Simulation summary

1. KAt (Fm-3m), neutral K vacancy, 32-atom cell: r²SCAN+D3(BJ) (remark: doubtful: the moment doesn't fit the electron count, so bands are partly filled on this k-mesh) net μ$_{spin}$ per cell 0.613 Bohr magnetons, highest spin magnetic moment among all atomic sites 0.067 Bohr magnetons
2. (101)-oriented anatase O$_2$Ti surface, t$_{film}$ = 14.0 Å: DFT-HSE06 E$_{vac}$ − E$_{VBM}$ 8.47 eV [expt.: ionisation energy 8.07 eV ((101) face, photoelectron spectroscopy)]
3. Heusler NbNi$_2$Sn, $\mathrm{In_{Sn}}$, 1/8 substitution: DFT (LDA) average DOS within approximately ±0.4 eV of the Fermi level 0.682 states/eV per atom
4. CsNbSeTe$_3$Tl$_2$ (#8): DFT-HSE06 V/N 39.7 Å3/atom
5. ordered La$_4$As$_{2.5}$P$_{0.5}$ (#82), $\mathrm{Zr_{La}}$ (9-fold site), 1/16 substitution: DFT-r2SCAN cell parameter a 9.105 angstrom, c 9.213 angstrom, ⟨d$_{NN}$⟩ (dopant site, 9-fold coordination) 3.249 angstrom, relative change in mean atomic volume -1.821 %
6. GaNbPt$_6$ (#123), neutral $\mathrm{Pt_{Ga}}$, supercell size: 32 atoms: DFT-r2SCAN average outward movement of the atoms coordinating the defect site 0.023 angstrom, maximum atomic displacement in the host lattice 0.026 angstrom
7. Ge$_2$Mo$_3$Si$_4$ (#139), $\mathrm{Bi_{Ge}}$, 10% Bi substitution: r²SCAN+D3(BJ)-ATM average DOS within approximately ±0.4 eV of the Fermi level 0.149 states/eV per atom
8. In$_6$LaNi$_4$ (#121): DFT-r2SCAN formation energy from the elements -0.35 eV atom⁻¹
9. O3-CoO$_2$, 2D form, 1-layer slab: PBEsol+SOC magnetization M 0.33 μ_B/atom
10. (11$\bar{2}$0)-oriented C$_2$InNb$_4$P surface (#187), t$_{film}$ = 8.0 Å: DFT-PBEsol average DOS within approximately ±0.2 eV of the Fermi level 0.662 states/eV per atom
11. K2NaFeO3 (Cmme), Br substituting for O (next to 1 Fe), 1 in 12: AM05 (remark: doubtful: it includes the strain energy of another functional's geometry) substitution energy 1.58 eV
12. BaPb$_2$ (#62): DFT-PBEsol V/N 35.6 Å3/atom
13. In$_3$NiSi$_2$Y$_3$ (#157), neutral $\mathrm{Y_{i}}$, supercell size: 27 atoms: DFT-HSE06 average DOS within approximately ±0.4 eV of the Fermi level 0.398 states/eV per atom
14. (010)-oriented Al$_2$MgPdPt$_2$Zr$_3$ surface (#38), t$_{film}$ = 18.6 Å: DFT-r2SCAN workfunction 3.86 eV
15. Ca$_2$Cu$_3$Ge$_4$Zn (#115), neutral $\mathrm{V_{Ge}}$ (site 3 of 3), 30-atom simulation cell, with respect to the elemental phases: PET-OMat-S (machine-learned potential) formation energy E$_f$ 1.62 eV
16. BaBrHO (#62): r²SCAN0 calculated widest band gap in the vicinity of the Fermi level 6.777 eV, calculated highest occupied to lowest unoccupied eigenvalue gap 6.777 eV
17. ordered Zr$_{0.5}$Ti$_{0.5}$N (#99), $\mathrm{Mo_{Zr}}$ (site 4 of 4), 25% Mo substitution: LAK average DOS within approximately ±0.4 eV of the Fermi level 0.478 states/eV per atom
18. (11$\bar{2}$0)-oriented ordered CaZnSi$_{0.5}$Ge$_{0.5}$ surface (#187), t$_{film}$ = 8.4 Å: DFT-PBEsol E$_{vac}$ − E$_{VBM}$ 3.58 eV
19. (001)-oriented CoInNiSb surface (#4), t$_{film}$ = 15.3 Å: DFT-HSE06 calculated bandgap 0.00 eV
20. As$_4$AuCu$_3$Sr$_2$ (#115), $\mathrm{Al_{As}}$ (site 1 of 3), 1/16 substitution: DFT-HSE06 average DOS within approximately ±0.4 eV of the Fermi level 0.269 states/eV per atom
21. Ga$_4$SrY (#119), $\mathrm{La_{Sr}}$, 1/5 substitution: DFT-HSE06 substitution energy -1.08 eV
22. two-layer pseudowollastonite (CaO$_3$Si) (#15), $\mathrm{Hf_{Ca}}$ (site 2 of 2), 1/6 substitution: DFT-r2SCAN net μ$_{spin}$ per cell 2 Bohr magnetons
23. Ca2In3 (Fdd2), (100) surface, 5.4 Å film: MACE-MPA-0 (machine-learned potential) γ$_{surf}$ 0.61 J/m2
24. (11$\bar{2}$0)-oriented AgI$_5$Na$_4$ surface (#166), t$_{film}$ = 8.9 Å: DFT (LDA) E$_{vac}$ − E$_{VBM}$ 5.31 eV